At the HSE06 level, Ca3Ga2N4 (space group C2/c, no. 15) shows a κph(300 K) along a from HSE06 Boltzmann transport calculations of 4.32 W/m-K, a lattice thermal conductivity κb at 300 K from HSE06 BTE calculations of 4.21 W/m-K, a phonon thermal conductivity along c at 300 K from Boltzmann transport calculations with the HSE06 hybrid functional of 5.34 W/m-K, a phonon MFP at 50% of cumulative κL at 300 K from the HSE06 Boltzmann transport equation of 37.3 nm, a mean lattice contribution to the thermal conductivity at 300 K with all elements monoisotopic (Boltzmann equation, HSE06) of 4.66 W/m-K and a relative weight of the four-phonon channel in the scattering of phonons that carry heat, from HSE06-based Boltzmann transport at 300 K of 10.8 %.
At the HSE06 level, CuCo4InS8 (space group F-43m) shows a κph(300 K) along a from HSE06 Boltzmann transport calculations of 14.27 W/m-K, a lattice thermal conductivity κb at 300 K from HSE06 BTE calculations of 14.27 W/m-K, a phonon thermal conductivity along c at 300 K from Boltzmann transport calculations with the HSE06 hybrid functional of 14.27 W/m-K, a phonon MFP at 50% of cumulative κL at 300 K from the HSE06 Boltzmann transport equation of 137.5 nm, a mean lattice contribution to the thermal conductivity at 300 K with all elements monoisotopic (Boltzmann equation, HSE06) of 14.39 W/m-K and a relative weight of the four-phonon channel in the scattering of phonons that carry heat, from HSE06-based Boltzmann transport at 300 K of 5.6 %.
At the HSE06 level, La2Pt2O7 (space group Fd-3m) shows a κph(300 K) along a from HSE06 Boltzmann transport calculations of 13.09 W/m-K, a lattice thermal conductivity κb at 300 K from HSE06 BTE calculations of 13.09 W/m-K, a phonon thermal conductivity along c at 300 K from Boltzmann transport calculations with the HSE06 hybrid functional of 13.09 W/m-K, a phonon MFP at 50% of cumulative κL at 300 K from the HSE06 Boltzmann transport equation of 134.5 nm, a mean lattice contribution to the thermal conductivity at 300 K with all elements monoisotopic (Boltzmann equation, HSE06) of 13.11 W/m-K and a relative weight of the four-phonon channel in the scattering of phonons that carry heat, from HSE06-based Boltzmann transport at 300 K of 5.1 %.
According to HSE06, Cu2MgGeTe4 (space group I-42m, no. 121) has a κph(300 K) along a from HSE06 Boltzmann transport calculations of 6.03 W/m-K, a lattice thermal conductivity κb at 300 K from HSE06 BTE calculations of 6.03 W/m-K, a phonon thermal conductivity along c at 300 K from Boltzmann transport calculations with the HSE06 hybrid functional of 4.92 W/m-K, a phonon MFP at 50% of cumulative κL at 300 K from the HSE06 Boltzmann transport equation of 109.2 nm, a mean lattice contribution to the thermal conductivity at 300 K with all elements monoisotopic (Boltzmann equation, HSE06) of 5.78 W/m-K and a relative weight of the four-phonon channel in the scattering of phonons that carry heat, from HSE06-based Boltzmann transport at 300 K of 17.4 %.
At the HSE06 level, AgCuCdSnSe4 (space group I-4, no. 82) shows a κph(300 K) along a from HSE06 Boltzmann transport calculations of 2.05 W/m-K, a lattice thermal conductivity κb at 300 K from HSE06 BTE calculations of 2.05 W/m-K, a phonon thermal conductivity along c at 300 K from Boltzmann transport calculations with the HSE06 hybrid functional of 2.12 W/m-K, a phonon MFP at 50% of cumulative κL at 300 K from the HSE06 Boltzmann transport equation of 117.2 nm, a mean lattice contribution to the thermal conductivity at 300 K with all elements monoisotopic (Boltzmann equation, HSE06) of 2.09 W/m-K and a relative weight of the four-phonon channel in the scattering of phonons that carry heat, from HSE06-based Boltzmann transport at 300 K of 29.5 %.
According to HSE06, Li3TmS3 (space group R-3, no. 148) has a κph(300 K) along a from HSE06 Boltzmann transport calculations of 3.89 W/m-K, a lattice thermal conductivity κb at 300 K from HSE06 BTE calculations of 3.89 W/m-K, a phonon thermal conductivity along c at 300 K from Boltzmann transport calculations with the HSE06 hybrid functional of 3.45 W/m-K, a phonon MFP at 50% of cumulative κL at 300 K from the HSE06 Boltzmann transport equation of 61.8 nm, a mean lattice contribution to the thermal conductivity at 300 K with all elements monoisotopic (Boltzmann equation, HSE06) of 3.77 W/m-K and a relative weight of the four-phonon channel in the scattering of phonons that carry heat, from HSE06-based Boltzmann transport at 300 K of 4.0 %.
According to HSE06, Cu2MgSiSe4 (space group Pmn21) has a κph(300 K) along a from HSE06 Boltzmann transport calculations of 3.57 W/m-K, a lattice thermal conductivity κb at 300 K from HSE06 BTE calculations of 2.80 W/m-K, a phonon thermal conductivity along c at 300 K from Boltzmann transport calculations with the HSE06 hybrid functional of 3.45 W/m-K, a phonon MFP at 50% of cumulative κL at 300 K from the HSE06 Boltzmann transport equation of 124.1 nm, a mean lattice contribution to the thermal conductivity at 300 K with all elements monoisotopic (Boltzmann equation, HSE06) of 3.34 W/m-K and a Γ_4ph/Γ_total of heat-carrying phonons (HSE06, 300 K) of 14.9 %.
At the HSE06 level, Ga5P3Te3 (space group Pmm2, no. 25) (remark: k-mesh untested) shows a κph(300 K) along a from HSE06 Boltzmann transport calculations of 10.59 W/m-K, a lattice thermal conductivity κb at 300 K from HSE06 BTE calculations of 3.32 W/m-K, a phonon thermal conductivity along c at 300 K from Boltzmann transport calculations with the HSE06 hybrid functional of 3.80 W/m-K, a mean lattice contribution to the thermal conductivity at 300 K with all elements monoisotopic (Boltzmann equation, HSE06) of 6.18 W/m-K and a κL along the highest-κL direction (BTE, HSE06, 300 K) of 10.59 W/m-K.
At the HSE06 level, Mg2OS (space group Pmmn, no. 59) shows a κph(300 K) along a from HSE06 Boltzmann transport calculations of 7.52 W/m-K, a lattice thermal conductivity κb at 300 K from HSE06 BTE calculations of 11.13 W/m-K, a phonon thermal conductivity along c at 300 K from Boltzmann transport calculations with the HSE06 hybrid functional of 5.87 W/m-K, a phonon MFP at 50% of cumulative κL at 300 K from the HSE06 Boltzmann transport equation of 10.1 nm, a mean lattice contribution to the thermal conductivity at 300 K with all elements monoisotopic (Boltzmann equation, HSE06) of 8.39 W/m-K and a relative weight of the four-phonon channel in the scattering of phonons that carry heat, from HSE06-based Boltzmann transport at 300 K of 13.6 %.
According to HSE06, α-disodium molybdate has a κph(300 K) along a from HSE06 Boltzmann transport calculations of 1.99 W/m-K, a lattice thermal conductivity κb at 300 K from HSE06 BTE calculations of 1.99 W/m-K, a phonon thermal conductivity along c at 300 K from Boltzmann transport calculations with the HSE06 hybrid functional of 1.99 W/m-K, a phonon MFP at 50% of cumulative κL at 300 K from the HSE06 Boltzmann transport equation of 8.1 nm, a mean lattice contribution to the thermal conductivity at 300 K with all elements monoisotopic (Boltzmann equation, HSE06) of 2.05 W/m-K and a relative weight of the four-phonon channel in the scattering of phonons that carry heat, from HSE06-based Boltzmann transport at 300 K of 16.1 %.
At the HSE06 level, YZnAsO (space group P4/nmm, no. 129) shows a κph(300 K) along a from HSE06 Boltzmann transport calculations of 6.55 W/m-K, a lattice thermal conductivity κb at 300 K from HSE06 BTE calculations of 6.55 W/m-K, a phonon thermal conductivity along c at 300 K from Boltzmann transport calculations with the HSE06 hybrid functional of 2.90 W/m-K, a phonon MFP at 50% of cumulative κL at 300 K from the HSE06 Boltzmann transport equation of 16.2 nm, a mean lattice contribution to the thermal conductivity at 300 K with all elements monoisotopic (Boltzmann equation, HSE06) of 5.36 W/m-K and a relative weight of the four-phonon channel in the scattering of phonons that carry heat, from HSE06-based Boltzmann transport at 300 K of 7.9 %.
According to HSE06, NaTlNiF6 (space group P-31c, no. 163) (remark: without scattering by spins) has a κph(300 K) along a from HSE06 Boltzmann transport calculations of 1.85 W/m-K, a lattice thermal conductivity κb at 300 K from HSE06 BTE calculations of 1.85 W/m-K, a phonon thermal conductivity along c at 300 K from Boltzmann transport calculations with the HSE06 hybrid functional of 0.81 W/m-K, a mean lattice contribution to the thermal conductivity at 300 K with all elements monoisotopic (Boltzmann equation, HSE06) of 1.51 W/m-K and a κL along the highest-κL direction (BTE, HSE06, 300 K) of 1.85 W/m-K.
At the HSE06+D3 level, Pt2Te2Se (space group R-3m, no. 166) (remark: without scattering by electrons; metallic, and in good metals electrons carry most of the heat; the lattice part leaves out scattering by electrons, so may be too high) shows a κph(300 K) along a from HSE06 Boltzmann transport calculations of 12.46 W/m-K, a lattice thermal conductivity κb at 300 K from HSE06 BTE calculations of 12.46 W/m-K, a phonon thermal conductivity along c at 300 K from Boltzmann transport calculations with the HSE06 hybrid functional of 2.55 W/m-K, a κL along the highest-κL direction (BTE, HSE06, 300 K) of 12.46 W/m-K and a mean lattice contribution to the thermal conductivity at 300 K with all elements monoisotopic (Boltzmann equation, HSE06) of 9.38 W/m-K.
According to HSE06, ilmenite-type lithium metaarsenate has a κph(300 K) along a from HSE06 Boltzmann transport calculations of 30.31 W/m-K, a lattice thermal conductivity κb at 300 K from HSE06 BTE calculations of 30.31 W/m-K, a phonon thermal conductivity along c at 300 K from Boltzmann transport calculations with the HSE06 hybrid functional of 5.94 W/m-K, a phonon MFP at 50% of cumulative κL at 300 K from the HSE06 Boltzmann transport equation of 56.9 nm, a mean lattice contribution to the thermal conductivity at 300 K with all elements monoisotopic (Boltzmann equation, HSE06) of 22.31 W/m-K and a relative weight of the four-phonon channel in the scattering of phonons that carry heat, from HSE06-based Boltzmann transport at 300 K of 7.0 %.
At the HSE06 level, barium copper tin selenide (BaCu2SnSe4) (space group P3_121, no. 152) shows a κph(300 K) along a from HSE06 Boltzmann transport calculations of 0.94 W/m-K, a lattice thermal conductivity κb at 300 K from HSE06 BTE calculations of 0.94 W/m-K, a phonon thermal conductivity along c at 300 K from Boltzmann transport calculations with the HSE06 hybrid functional of 0.93 W/m-K, a phonon MFP at 50% of cumulative κL at 300 K from the HSE06 Boltzmann transport equation of 39.2 nm, a mean lattice contribution to the thermal conductivity at 300 K with all elements monoisotopic (Boltzmann equation, HSE06) of 0.93 W/m-K and a relative weight of the four-phonon channel in the scattering of phonons that carry heat, from HSE06-based Boltzmann transport at 300 K of 8.1 %.
At the HSE06 level, X2-yttrium oxyorthosilicate shows a κph(300 K) along a from HSE06 Boltzmann transport calculations of 3.92 W/m-K, a lattice thermal conductivity κb at 300 K from HSE06 BTE calculations of 3.97 W/m-K, a phonon thermal conductivity along c at 300 K from Boltzmann transport calculations with the HSE06 hybrid functional of 3.62 W/m-K, a phonon MFP at 50% of cumulative κL at 300 K from the HSE06 Boltzmann transport equation of 30.2 nm, a mean lattice contribution to the thermal conductivity at 300 K with all elements monoisotopic (Boltzmann equation, HSE06) of 3.82 W/m-K and a relative weight of the four-phonon channel in the scattering of phonons that carry heat, from HSE06-based Boltzmann transport at 300 K of 6.9 %. Measurements on Y2SiO5 (C2/c) find a thermal conductivity of 4.4 W/(m K) (monoclinic C, single crystal) and a thermal conductivity of 4.4 W/(m K) (monoclinic C2/c, single crystal, 303 K, undoped).
At the HSE06 level, Cd2Sn2As3P (space group C2, no. 5) (remark: k-mesh untested) shows a κph(300 K) along a from HSE06 Boltzmann transport calculations of 9.85 W/m-K, a lattice thermal conductivity κb at 300 K from HSE06 BTE calculations of 10.05 W/m-K, a phonon thermal conductivity along c at 300 K from Boltzmann transport calculations with the HSE06 hybrid functional of 9.11 W/m-K, a mean lattice contribution to the thermal conductivity at 300 K with all elements monoisotopic (Boltzmann equation, HSE06) of 9.83 W/m-K and a κL along the highest-κL direction (BTE, HSE06, 300 K) of 10.05 W/m-K.
According to HSE06, ZnInAsSe (space group R3m, no. 160) has a κph(300 K) along a from HSE06 Boltzmann transport calculations of 9.38 W/m-K, a lattice thermal conductivity κb at 300 K from HSE06 BTE calculations of 9.38 W/m-K, a phonon thermal conductivity along c at 300 K from Boltzmann transport calculations with the HSE06 hybrid functional of 9.79 W/m-K, a phonon MFP at 50% of cumulative κL at 300 K from the HSE06 Boltzmann transport equation of 109.3 nm, a mean lattice contribution to the thermal conductivity at 300 K with all elements monoisotopic (Boltzmann equation, HSE06) of 9.64 W/m-K and a relative weight of the four-phonon channel in the scattering of phonons that carry heat, from HSE06-based Boltzmann transport at 300 K of 13.0 %.
According to HSE06, CaCo2O4 (space group Pnma, no. 62) has a κph(300 K) along a from HSE06 Boltzmann transport calculations of 18.30 W/m-K, a lattice thermal conductivity κb at 300 K from HSE06 BTE calculations of 52.12 W/m-K, a phonon thermal conductivity along c at 300 K from Boltzmann transport calculations with the HSE06 hybrid functional of 19.24 W/m-K, a phonon MFP at 50% of cumulative κL at 300 K from the HSE06 Boltzmann transport equation of 59.1 nm, a mean lattice contribution to the thermal conductivity at 300 K with all elements monoisotopic (Boltzmann equation, HSE06) of 30.28 W/m-K and a relative weight of the four-phonon channel in the scattering of phonons that carry heat, from HSE06-based Boltzmann transport at 300 K of 2.0 %.
According to HSE06, Cu2AlBS4 (space group I-4) has a κph(300 K) along a from HSE06 Boltzmann transport calculations of 5.75 W/m-K, a lattice thermal conductivity κb at 300 K from HSE06 BTE calculations of 5.75 W/m-K, a phonon thermal conductivity along c at 300 K from Boltzmann transport calculations with the HSE06 hybrid functional of 6.91 W/m-K, a phonon MFP at 50% of cumulative κL at 300 K from the HSE06 Boltzmann transport equation of 147.9 nm, a mean lattice contribution to the thermal conductivity at 300 K with all elements monoisotopic (Boltzmann equation, HSE06) of 6.19 W/m-K and a relative weight of the four-phonon channel in the scattering of phonons that carry heat, from HSE06-based Boltzmann transport at 300 K of 11.2 %.
At the HSE06 level, 8H-zinc monosulfide shows a κph(300 K) along a from HSE06 Boltzmann transport calculations of 31.70 W/m-K, a lattice thermal conductivity κb at 300 K from HSE06 BTE calculations of 31.70 W/m-K, a phonon thermal conductivity along c at 300 K from Boltzmann transport calculations with the HSE06 hybrid functional of 23.70 W/m-K, a phonon MFP at 50% of cumulative κL at 300 K from the HSE06 Boltzmann transport equation of 336.1 nm, a mean lattice contribution to the thermal conductivity at 300 K with all elements monoisotopic (Boltzmann equation, HSE06) of 31.55 W/m-K and a relative weight of the four-phonon channel in the scattering of phonons that carry heat, from HSE06-based Boltzmann transport at 300 K of 16.1 %. As measured, ZnS (wurtzite, P63mc) has a thermal conductivity of 27 W/(m K) (in the basal plane). As measured, ZnS (zincblende, F-43m) has a thermal conductivity of 26.4 W/(m K) (273 K, mineral).
According to HSE06, chalcopyrite copper aluminium disulphide has a κph(300 K) along a from HSE06 Boltzmann transport calculations of 5.99 W/m-K, a lattice thermal conductivity κb at 300 K from HSE06 BTE calculations of 5.99 W/m-K, a phonon thermal conductivity along c at 300 K from Boltzmann transport calculations with the HSE06 hybrid functional of 6.12 W/m-K, a phonon MFP at 50% of cumulative κL at 300 K from the HSE06 Boltzmann transport equation of 196.5 nm, a mean lattice contribution to the thermal conductivity at 300 K with all elements monoisotopic (Boltzmann equation, HSE06) of 6.06 W/m-K and a relative weight of the four-phonon channel in the scattering of phonons that carry heat, from HSE06-based Boltzmann transport at 300 K of 15.2 %.
At the HSE06 level, CuNiMnO4 (space group Imma, no. 74) (remark: without scattering by spins, k-mesh untested) shows a κph(300 K) along a from HSE06 Boltzmann transport calculations of 3.78 W/m-K, a lattice thermal conductivity κb at 300 K from HSE06 BTE calculations of 8.74 W/m-K, a phonon thermal conductivity along c at 300 K from Boltzmann transport calculations with the HSE06 hybrid functional of 5.15 W/m-K, a mean lattice contribution to the thermal conductivity at 300 K with all elements monoisotopic (Boltzmann equation, HSE06) of 5.92 W/m-K and a κL along the highest-κL direction (BTE, HSE06, 300 K) of 8.74 W/m-K.
At the HSE06 level, PtSnTe (space group P2_13, no. 198) shows a κph(300 K) along a from HSE06 Boltzmann transport calculations of 11.82 W/m-K, a lattice thermal conductivity κb at 300 K from HSE06 BTE calculations of 11.82 W/m-K, a phonon thermal conductivity along c at 300 K from Boltzmann transport calculations with the HSE06 hybrid functional of 11.82 W/m-K, a phonon MFP at 50% of cumulative κL at 300 K from the HSE06 Boltzmann transport equation of 111.3 nm, a mean lattice contribution to the thermal conductivity at 300 K with all elements monoisotopic (Boltzmann equation, HSE06) of 12.11 W/m-K and a relative weight of the four-phonon channel in the scattering of phonons that carry heat, from HSE06-based Boltzmann transport at 300 K of 3.6 %.
According to HSE06, Mg4HgS5 (space group R3m, no. 160) has a κph(300 K) along a from HSE06 Boltzmann transport calculations of 11.02 W/m-K, a lattice thermal conductivity κb at 300 K from HSE06 BTE calculations of 11.02 W/m-K, a phonon thermal conductivity along c at 300 K from Boltzmann transport calculations with the HSE06 hybrid functional of 1.60 W/m-K, a phonon MFP at 50% of cumulative κL at 300 K from the HSE06 Boltzmann transport equation of 25.3 nm, a mean lattice contribution to the thermal conductivity at 300 K with all elements monoisotopic (Boltzmann equation, HSE06) of 8.21 W/m-K and a relative weight of the four-phonon channel in the scattering of phonons that carry heat, from HSE06-based Boltzmann transport at 300 K of 17.2 %.
According to HSE06, SnPN3 (space group P2_1, no. 4) has a κph(300 K) along a from HSE06 Boltzmann transport calculations of 11.79 W/m-K, a lattice thermal conductivity κb at 300 K from HSE06 BTE calculations of 16.00 W/m-K, a phonon thermal conductivity along c at 300 K from Boltzmann transport calculations with the HSE06 hybrid functional of 12.25 W/m-K, a phonon MFP at 50% of cumulative κL at 300 K from the HSE06 Boltzmann transport equation of 195.1 nm, a mean lattice contribution to the thermal conductivity at 300 K with all elements monoisotopic (Boltzmann equation, HSE06) of 14.02 W/m-K and a relative weight of the four-phonon channel in the scattering of phonons that carry heat, from HSE06-based Boltzmann transport at 300 K of 7.2 %.
At the HSE06 level, Cd3ZnSe4 (space group P-43m) shows a κph(300 K) along a from HSE06 Boltzmann transport calculations of 6.92 W/m-K, a lattice thermal conductivity κb at 300 K from HSE06 BTE calculations of 6.92 W/m-K, a phonon thermal conductivity along c at 300 K from Boltzmann transport calculations with the HSE06 hybrid functional of 6.92 W/m-K, a phonon MFP at 50% of cumulative κL at 300 K from the HSE06 Boltzmann transport equation of 179.2 nm, a mean lattice contribution to the thermal conductivity at 300 K with all elements monoisotopic (Boltzmann equation, HSE06) of 7.03 W/m-K and a relative weight of the four-phonon channel in the scattering of phonons that carry heat, from HSE06-based Boltzmann transport at 300 K of 19.1 %.
At the HSE06 level, Ba2NdSbO6 (space group R-3, no. 148) shows a κph(300 K) along a from HSE06 Boltzmann transport calculations of 1.30 W/m-K, a lattice thermal conductivity κb at 300 K from HSE06 BTE calculations of 1.30 W/m-K, a phonon thermal conductivity along c at 300 K from Boltzmann transport calculations with the HSE06 hybrid functional of 1.40 W/m-K, a phonon MFP at 50% of cumulative κL at 300 K from the HSE06 Boltzmann transport equation of 1.5 nm, a mean lattice contribution to the thermal conductivity at 300 K with all elements monoisotopic (Boltzmann equation, HSE06) of 1.33 W/m-K and a relative weight of the four-phonon channel in the scattering of phonons that carry heat, from HSE06-based Boltzmann transport at 300 K of 26.6 %.
According to HSE06, HfVO4 (space group C2/m, no. 12) (remark: without scattering by spins) has a κph(300 K) along a from HSE06 Boltzmann transport calculations of 7.45 W/m-K, a lattice thermal conductivity κb at 300 K from HSE06 BTE calculations of 10.41 W/m-K, a phonon thermal conductivity along c at 300 K from Boltzmann transport calculations with the HSE06 hybrid functional of 6.13 W/m-K, a mean lattice contribution to the thermal conductivity at 300 K with all elements monoisotopic (Boltzmann equation, HSE06) of 7.85 W/m-K and a κL along the highest-κL direction (BTE, HSE06, 300 K) of 10.41 W/m-K.
At the HSE06 level, HgCd2S3 (space group Cc) shows a κph(300 K) along a from HSE06 Boltzmann transport calculations of 2.30 W/m-K, a lattice thermal conductivity κb at 300 K from HSE06 BTE calculations of 2.12 W/m-K, a phonon thermal conductivity along c at 300 K from Boltzmann transport calculations with the HSE06 hybrid functional of 2.38 W/m-K, a phonon MFP at 50% of cumulative κL at 300 K from the HSE06 Boltzmann transport equation of 58.4 nm, a mean lattice contribution to the thermal conductivity at 300 K with all elements monoisotopic (Boltzmann equation, HSE06) of 2.28 W/m-K and a relative weight of the four-phonon channel in the scattering of phonons that carry heat, from HSE06-based Boltzmann transport at 300 K of 28.1 %.
According to HSE06+D3, InGeTe3 (space group P-31m, no. 162) has a κph(300 K) along a from HSE06 Boltzmann transport calculations of 2.00 W/m-K, a lattice thermal conductivity κb at 300 K from HSE06 BTE calculations of 2.00 W/m-K, a phonon thermal conductivity along c at 300 K from Boltzmann transport calculations with the HSE06 hybrid functional of 0.92 W/m-K, a relative weight of the four-phonon channel in the scattering of phonons that carry heat, from HSE06-based Boltzmann transport at 300 K of 7.3 %, a κL along the highest-κL direction (BTE, HSE06, 300 K) of 2.00 W/m-K and a phonon MFP at 50% of cumulative κL at 300 K from the HSE06 Boltzmann transport equation of 32.5 nm. Experimentally, InGeTe3 (R-3) has a thermal conductivity of 0.75 W/(m K) (polycrystal, 95% dense, 295 K, laser flash) and a thermal conductivity of 0.78 W/(m K) (polycrystal, 295 K, laser flash with Dulong-Petit heat capacity).
At the HSE06 level, Li7NbO6 (space group R3, no. 146) shows a κph(300 K) along a from HSE06 Boltzmann transport calculations of 3.05 W/m-K, a lattice thermal conductivity κb at 300 K from HSE06 BTE calculations of 3.05 W/m-K, a phonon thermal conductivity along c at 300 K from Boltzmann transport calculations with the HSE06 hybrid functional of 4.22 W/m-K, a phonon MFP at 50% of cumulative κL at 300 K from the HSE06 Boltzmann transport equation of 16.9 nm, a mean lattice contribution to the thermal conductivity at 300 K with all elements monoisotopic (Boltzmann equation, HSE06) of 3.45 W/m-K and a relative weight of the four-phonon channel in the scattering of phonons that carry heat, from HSE06-based Boltzmann transport at 300 K of 9.5 %.